First-principles data

According to PET-OMat-S (machine-learned potential), L12 PtNi3 (space group Pm-3m) has a mean atomic volume of 12 A^3/atom. Experiment gives ZnO (P63mc) a volume of 11.80 Å³/atom (diffraction). According to PBEsol+D3(BJ), rock-salt ZnO (space group Fm-3m) has a mean atomic volume of 10 A^3/atom. At the PET-OMat-S (machine-learned potential) level, K2PbP3 (space group R-3m, #166) shows a mean atomic volume of 24 A^3/atom. At the PET-OMat-S (machine-learned potential) level, Cu2AgTaSe4 (space group P-42m, #111) shows a mean atomic volume of 26 A^3/atom. When LiIrGa2 (Fm-3m) is measured, the volume is 13.53 Å³/atom (diffraction). According to DFT-r2SCAN, LiIrGa2 (space group Fm-3m, #225) has a mean atomic volume of 14 A^3/atom. At the SevenNet-l3i5 (machine-learned potential) level, SnSiO4 (space group Pmn21, #31) shows a mean atomic volume of 10 A^3/atom. In the lab, CdTiO3 (R-3) shows a volume of 11.85 Å³/atom (diffraction). According to DFT-PBE, ilmenite CdTiO3 (space group R-3, #148) has a mean atomic volume of 12 A^3/atom. At the DFT (LDA) level, Sc2AlInN4 (space group Pmm2, #25) shows a mean atomic volume of 11 A^3/atom. Experimentally, BaRuO3 (R-3m) has a volume of 13.78 Å³/atom (diffraction). At the MACE-MPA-0 (machine-learned potential) level, cubic perovskite BaRuO3 (space group Pm-3m) shows a mean atomic volume of 13 A^3/atom. At the DFT (LDA) level, Ca4SiI3Br (space group P-43m, #215) shows a mean atomic volume of 38 A^3/atom. At the DFT-PBEsol level, double perovskite LiBa2ReO6 (space group Fm-3m) shows a mean atomic volume of 13 A^3/atom. At the DFT-PBEsol level, CdZnAl4O8 (space group F-43m, #216) shows a mean atomic volume of 10 A^3/atom. Measurements on KO4Cl (Pnma) find a volume of 14.80 Å³/atom (120 K, diffraction). According to PET-OMAD-S (machine-learned potential), barite-type KO4Cl has a mean atomic volume of 15 A^3/atom. At the DFT-r2SCAN level, Y2Bi3SbO8Br2 (space group I4mm, #107) shows a mean atomic volume of 17 A^3/atom. At the LAK level, Te3Se5 (space group Pm-3m, #221) shows a mean atomic volume of 27 A^3/atom. According to MACE-MPA-0 (machine-learned potential), Cd2Be2S3Te (space group P3m1, #156) has a mean atomic volume of 22 A^3/atom.